First-principles data

[SevenNet-0 (machine-learned potential)] α-Mg₃Sb₂: formation energy = -0.33 eV atom⁻¹; vs measured: formation enthalpy = -240 kJ/mol (298 K, thermochemical tables)
[PBE] indium gallium thallium telluride (In₂GaTlTe₆) (P6̄m2) (remark: doubtful: it includes the strain energy of another functional's geometry): formation energy = 0.00 eV atom⁻¹
[PET-OMat-S (machine-learned potential)] MnCo₆Pt intermetallic (P4/mmm): formation energy = 0.02 eV atom⁻¹
[vdW-DF-cx] antiperovskite Ca₃PbO: formation energy = -1.77 eV atom⁻¹